Calculated properties

formula; space group; case; theory; result; observed
tetragonal ordered CdSe0.5S0.5; I-42d; temperature: 300, grain: 50; r2SCAN meta-GGA; "lattice thermal conductivity in its best direction at 300 K by the Boltzmann equation in r2SCAN 7.97 W/(m K); mean lattice thermal conductivity with one isotope of each element at 300 K by the Boltzmann equation in r2SCAN 8.02 W/(m K); share of the heat-carrying phonons' scattering that is by four-phonon collisions at 300 K by the Boltzmann equation in r2SCAN 36.3 %; free path beyond which half of the heat is carried at 300 K by the Boltzmann equation in r2SCAN 223.5 nm; lattice thermal conductivity along a at 300 K by the Boltzmann equation in r2SCAN 7.80 W/(m K); lattice thermal conductivity along b at 300 K by the Boltzmann equation in r2SCAN 7.80 W/(m K)"; -
LaAlTeO6; P312; temperature: 300; r2SCAN meta-GGA; "lattice thermal conductivity in its best direction at 300 K by the Boltzmann equation in r2SCAN 8.82 W/(m K); mean lattice thermal conductivity with one isotope of each element at 300 K by the Boltzmann equation in r2SCAN 8.34 W/(m K); share of the heat-carrying phonons' scattering that is by four-phonon collisions at 300 K by the Boltzmann equation in r2SCAN 3.9 %; free path beyond which half of the heat is carried at 300 K by the Boltzmann equation in r2SCAN 29.6 nm; lattice thermal conductivity along a at 300 K by the Boltzmann equation in r2SCAN 8.82 W/(m K); lattice thermal conductivity along b at 300 K by the Boltzmann equation in r2SCAN 8.82 W/(m K)"; -
tetragonal TlInTe2; I4/mcm; temperature: 300; r2SCAN+rVV10; "lattice thermal conductivity in its best direction at 300 K by the Boltzmann equation in r2SCAN 1.01 W/(m K); mean lattice thermal conductivity with one isotope of each element at 300 K by the Boltzmann equation in r2SCAN 0.55 W/(m K); share of the heat-carrying phonons' scattering that is by four-phonon collisions at 300 K by the Boltzmann equation in r2SCAN 28.7 %; free path beyond which half of the heat is carried at 300 K by the Boltzmann equation in r2SCAN 3.9 nm; lattice thermal conductivity along a at 300 K by the Boltzmann equation in r2SCAN 0.31 W/(m K); lattice thermal conductivity along b at 300 K by the Boltzmann equation in r2SCAN 0.31 W/(m K)"; thermal conductivity 0.5 W/(m K) (295 K)
rhombohedral YInTeSe; R3m; temperature: 300; r2SCAN+rVV10; "lattice thermal conductivity in its best direction at 300 K by the Boltzmann equation in r2SCAN 1.28 W/(m K); mean lattice thermal conductivity with one isotope of each element at 300 K by the Boltzmann equation in r2SCAN 1.13 W/(m K); share of the heat-carrying phonons' scattering that is by four-phonon collisions at 300 K by the Boltzmann equation in r2SCAN 19.2 %; free path beyond which half of the heat is carried at 300 K by the Boltzmann equation in r2SCAN 8.2 nm; lattice thermal conductivity along a at 300 K by the Boltzmann equation in r2SCAN 1.28 W/(m K); lattice thermal conductivity along b at 300 K by the Boltzmann equation in r2SCAN 1.28 W/(m K)"; -
MgZn2S3; Imm2; temperature: 300; r2SCAN+rVV10; "lattice thermal conductivity in its best direction at 300 K by the Boltzmann equation in r2SCAN 19.94 W/(m K); mean lattice thermal conductivity with one isotope of each element at 300 K by the Boltzmann equation in r2SCAN 18.46 W/(m K); share of the heat-carrying phonons' scattering that is by four-phonon collisions at 300 K by the Boltzmann equation in r2SCAN 9.8 %; free path beyond which half of the heat is carried at 300 K by the Boltzmann equation in r2SCAN 243.1 nm; lattice thermal conductivity along a at 300 K by the Boltzmann equation in r2SCAN 19.94 W/(m K); lattice thermal conductivity along b at 300 K by the Boltzmann equation in r2SCAN 16.33 W/(m K)"; -
calcite-type GaBO3; R-3c; temperature: 300; r2SCAN meta-GGA; "lattice thermal conductivity in its best direction at 300 K by the Boltzmann equation in r2SCAN 17.52 W/(m K); mean lattice thermal conductivity with one isotope of each element at 300 K by the Boltzmann equation in r2SCAN 17.59 W/(m K); share of the heat-carrying phonons' scattering that is by four-phonon collisions at 300 K by the Boltzmann equation in r2SCAN 3.0 %; free path beyond which half of the heat is carried at 300 K by the Boltzmann equation in r2SCAN 37.8 nm; lattice thermal conductivity along a at 300 K by the Boltzmann equation in r2SCAN 17.10 W/(m K); lattice thermal conductivity along b at 300 K by the Boltzmann equation in r2SCAN 17.10 W/(m K)"; -
monoclinic CaPt3O6; C2/m; -; r2SCAN meta-GGA; "lattice thermal conductivity in its best direction at 300 K by the Boltzmann equation in r2SCAN 27.09 W/(m K); ratio of the lattice thermal conductivity to the linear expansion at 300 K in r2SCAN 2.84 MW/m"; -
orthorhombic InGa2N3; Cmc21; temperature: 300; r2SCAN meta-GGA; "lattice thermal conductivity in its best direction at 300 K by the Boltzmann equation in r2SCAN 69.87 W/(m K); mean lattice thermal conductivity with one isotope of each element at 300 K by the Boltzmann equation in r2SCAN 70.94 W/(m K); share of the heat-carrying phonons' scattering that is by four-phonon collisions at 300 K by the Boltzmann equation in r2SCAN 3.5 %; free path beyond which half of the heat is carried at 300 K by the Boltzmann equation in r2SCAN 448.4 nm; lattice thermal conductivity along a at 300 K by the Boltzmann equation in r2SCAN 64.79 W/(m K); lattice thermal conductivity along b at 300 K by the Boltzmann equation in r2SCAN 66.63 W/(m K)"; -